First-principles data

In3AsTeSe2 in Cm; r2SCAN+rVV10; K$_{0}$ 32 GPa
KAuI3 in P21/c; r2SCAN+rVV10; K$_{0}$ 14 GPa
Tm$_{6}$Co$_{2}$Ga intermetallic in Immm; DFT (r2SCAN); K$_{0}$ 63 GPa
SrIr2Sn2 in P4/nmm; DFT (r2SCAN); K$_{0}$ 116 GPa
HfZr7 in Immm; DFT (r2SCAN); K$_{0}$ 96 GPa
Zr3Se4 in P63/m; r2SCAN+rVV10; K$_{0}$ 64 GPa
TiTaNb$_{2}$ intermetallic in P4/mmm; DFT (r2SCAN); K$_{0}$ 147 GPa
Tb3Al in Pm-3m; DFT (r2SCAN); K$_{0}$ 51 GPa
Ca$_{2}$Sn$_{3}$Bi$_{3}$ intermetallic in P$\bar{6}$2m; r2SCAN+rVV10; K$_{0}$ 40 GPa
Hf5Mn4Co in P4/mmm; DFT (r2SCAN); K$_{0}$ 124 GPa
La$_{4}$RuIr$_{2}$ intermetallic in C2/m; DFT (r2SCAN); K$_{0}$ 67 GPa
Mn2Pd8As in P4/mmm; DFT (r2SCAN); K$_{0}$ 159 GPa
BaIr$_{2}$Sn$_{2}$ intermetallic in P4/nmm; DFT (r2SCAN); K$_{0}$ 105 GPa
PdCu5Zn4 in C2/m; DFT (r2SCAN); K$_{0}$ 142 GPa
BiTeI in P3m1; r2SCAN+rVV10; K$_{0}$ 21 GPa; vs measured: bulk modulus = 20.5 GPa (third-order Birch-Murnaghan fit)
Sr2CaGeN in P4/mmm; r2SCAN+rVV10; K$_{0}$ 52 GPa